Simulation summary

CaAgAsO4 (Cmcm) was studied in HSE06 hybrid DFT, where its calculated E_gap equals 3.1 eV.
Rb2SnO2 (P2_12_12_1, no. 19) was studied in HSE06 hybrid DFT, where its calculated E_g^dir equals 3.02 eV.
Ru5ZnSi4 (R-3m, no. 166) was studied in r2SCAN meta-GGA, where its formation energy from the elements equals -0.6 eV/atom.
the Fe6AlGe(113) surface (P4/mmm, no. 123) was studied in r2SCAN meta-GGA, where its vacuum work function equals 4.5 eV.
Within r2SCAN meta-GGA, the ScNi3Si2(11-3) surface (C2/m, no. 12) is found to have a vacuum work function of 4.6 eV.
LiCaBi (Pnma, no. 62) was studied in HSE06 hybrid DFT, where its calculated E_g^dir equals 1.10 eV and its calculated E_g^SOC equals 0.52 eV.
rankinite (Ca3Si2O7) was studied in r2SCAN meta-GGA, where its cell volume per atom equals 13 A^3/atom. Experiment gives Ca3Si2O7 (P21/c) a volume of 13.51 Å³/atom (diffraction).
MgV2O5 (Cmcm, no. 63) was studied in r²SCAN+DMFT on the frontier bands at 600 K, where its instantaneous local magnetic moment along one axis from DMFT on the frontier bands equals 1 μB.
Within r2SCAN meta-GGA, Heusler ScPd2Al (no spin) is found to have a formation energy from the elements of -1.0 eV/atom.
AlRu2O6 (P4_2/mnm, no. 136) was studied in r2SCAN meta-GGA, where its magnetic moment equals 0.0 Bohr magnetons per atom.
YSb3Te6 (P2_1/m, no. 11) was studied in HSE06 hybrid DFT, where its calculated E_gap equals 0.7 eV.
Mn2GaGe (I4mm, no. 107) was studied in r2SCAN meta-GGA, where its formation energy from the elements equals -0.1 eV/atom.
Within r2SCAN meta-GGA, the Y3Zr2N4(101) surface (C2/m, no. 12) is found to have a surface formation energy of 1.4 J/m².
Within r2SCAN meta-GGA, BaPd5 (P6/mmm) is found to have a formation energy from the elements of -0.4 eV/atom.
Within r²SCAN+U, Li4Mn3O8 (R-3m, no. 166) is found to have a modulus of rigidity (G) of 61 GPa and an elastic modulus of 155 GPa.
Hf2AlC MAX phase was studied in r2SCAN meta-GGA, where its magnetic moment equals 0.0 Bohr magnetons per atom.